Computed values

Experimentally, CrSi2 (P6222) has a shear modulus of 153.3 GPa (single crystal) and a Young's modulus of 354.6 GPa (single crystal). r2SCAN gives CrSi2 (chromium disilicide) [I4/mmm] a shear elastic modulus of 191 GPa and a modulus of elasticity of 442 GPa.